With DFT (r2SCAN), we obtain for Y2Sc2GaN5 in R3m a volume of 12.3 A^3/atom.
Calculations on zinc-blende Si0.5Ge0.5 (+2.4% biaxial strain parallel to (110)) with DFT (PBE) yield a volume of 23.0 A^3/atom.
Measurements on unstrained WS2 (P63/mmc) find a volume of 17.68 Å³/atom (diffraction). Calculations on WS2 (tungsten disulphide) in P63/mmc (+2.4% biaxial strain parallel to (0001)) with DFT (LDA) yield a volume of 17.8 A^3/atom.
Calculations on CdHg6Se2Te5 in R3m with DFT (LDA) yield a volume of 32.2 A^3/atom.
Experimentally, unstrained PtS2 (P-3m1) has a volume of 18.26 Å³/atom (diffraction). With MACE-MPA-0+D3(BJ) (machine-learned potential), we obtain for PtS2 (platinum(IV) sulfide) in P-3m1 (-1% biaxial strain parallel to (0001)) (remark: doubtful: it relaxed to a cell whose proportions differ from the given one's by over 8%) a volume of 18.4 A^3/atom.
With DFT (LDA), we obtain for GePt2 in P63/mmc (remark: doubtful: it relaxed to a cell whose proportions differ from the given one's by over 8%) a volume of 14.9 A^3/atom.
With PET-MAD-S 1.6 (machine-learned potential), we obtain for GeNb2O8Sn in Cmm2 a volume of 12.2 A^3/atom.
In experiments on unstrained CsGeI3 (R3m), the volume is 42.79 Å³/atom (293 K, diffraction). With MACE-MPA-0 (machine-learned potential), we obtain for CsGeI3 (caesium germanium iodide) in R3m (+1% biaxial strain parallel to (11-20)) a volume of 46.7 A^3/atom.
As measured, unstrained Al5Co2 (P63/mmc) has a volume of 13.67 Å³/atom (diffraction). Calculations on Al5Co2 in C2/m (+2.4% biaxial strain parallel to (100)) with PET-OMAD-S (machine-learned potential) yield a volume of 13.7 A^3/atom.
Calculations on B2CuLiSi2 in P-3m1 with DFT (PBEsol) yield a volume of 12.0 A^3/atom.
Calculations on TaV2NbSi4 in Pmmm (at 8 GPa) with DFT (PBEsol) yield a volume of 13.5 A^3/atom.
Calculations on KCuH3 in I4/mcm (-2.4% uniaxial strain along [110]) with DFT (r2SCAN) yield a volume of 12.0 A^3/atom.
With rigid-ion Morse (force field), we obtain for ordered Ba0.5Sr0.5O in P4/mmm (external pressure of 3 GPa) a volume of 18.2 A^3/atom.
Calculations on O9PbSr2Ti3 in P4/mmm (external pressure of 16 GPa) with DFT (r2SCAN) yield a volume of 11.2 A^3/atom.
With PET-OMAD-S (machine-learned potential), we obtain for Sn6S5Se in Amm2 (at 0.5 GPa) a volume of 23.1 A^3/atom.
Calculations on AgAu2N in P4/mmm (+1% biaxial strain parallel to (001)) with PET-OMat-S (machine-learned potential) yield a volume of 20.6 A^3/atom.